Computed values

| Compound | Space group | Case | Method | Remark | Result | experiment |
|---|---|---|---|---|---|---|
| K2CdSiSe4 | I-4 | - | r2SCAN meta-GGA | without LO-TO splitting | maximum zone-center phonon frequency (no LO-TO splitting) 410 cm^-1 | - |
| InLu2Se | R-3m | - | PET-MAD-S 1.6 (machine-learned potential) | without LO-TO splitting | maximum zone-center phonon frequency (no LO-TO splitting) 187 cm^-1 | - |
| AgCdPtZn | P4mm | - | PET-MAD-S 1.6 (machine-learned potential) | - | lowest zone-center optical phonon frequency (negative if imaginary) 59.31 cm^-1 | - |
| CsCl-type cobalt monosilicide | Pm-3m | (001) biaxial strain, ε = -2.25% | r2SCAN meta-GGA | - | density 6.954 g cm⁻³; mean distance to the closest neighbouring atom 2.382 angstrom; shortest Co–neighbor distance in the first coordination shell 2.382 angstrom; largest Co–ligand distance in the first coordination shell 2.382 angstrom; ε_⊥ (normal to the (001) plane) 3.104 % | unstrained CoSi (cubic, P213): density 6.65 g/cm³ |
| Hf2NZn | P63/mmc | - | SCAN+rVV10 | - | atomic volume 15.1 Å³ per atom | - |
| wurtzite AlP | P63mc | +2% biaxial strain in the (0001) plane | r2SCAN meta-GGA | - | computed VBM–CBM gap 2.16 eV | unstrained AlP (zinc blende, F-43m): band gap 2.43 eV (298 K) |
| Ba2LaFeO6 | Fm-3m | - | EV93 | not the ground state | maximum local spin moment 2.476 μB | - |
| AsBaMn | P4/nmm | - | DFT-LDA | doubtful: it includes the strain energy of another functional's geometry | formation energy per atom -0.50 eV per atom | - |
| BaS4Sc4Se4Sr | C222 | - | r2SCAN meta-GGA | - | atomic volume 29.1 Å³ per atom | - |
| Co2MnPd | P4mm | - | DFT (PBEsol) | - | bulk modulus B 190 GPa | - |
| Ba2LaNbO6 | I4/m | - | r2SCAN meta-GGA | - | atomic volume 16.2 Å³ per atom | Ba2LaNbO6 (C2/m): volume 15.61 Å³/atom (300 K, diffraction) |
| Mg3BN3 (magnesium boronitride) | P63/m | - | MACE-MPA-0 (machine-learned potential) | - | formation energy per atom -0.90 eV per atom | - |
| PdIn2SnBi | P3m1 | on the lattice of CuIn2SnBi | DFT (PBEsol) | without LO-TO splitting | maximum zone-center phonon frequency (no LO-TO splitting) 172 cm^-1 | - |
| Cd3STe2 | Cmc21 | - | PET-OMAD-S (machine-learned potential) | - | atomic volume 30.7 Å³ per atom | - |
| Al2RhRu2Ti | Cmmm | - | WC | - | D(E) averaged from about 0.2 eV below to about 0.2 eV above E_F 0.415 states/eV per atom | - |
| In6AlP4As3 | R3m | - | PET-OMat-S (machine-learned potential) | - | VRH shear modulus G 29.78 GPa; Hill-averaged Young's modulus 75.84 GPa; C11 101.5 GPa; C12 35.80 GPa; C13 29.44 GPa; C33 109.2 GPa | - |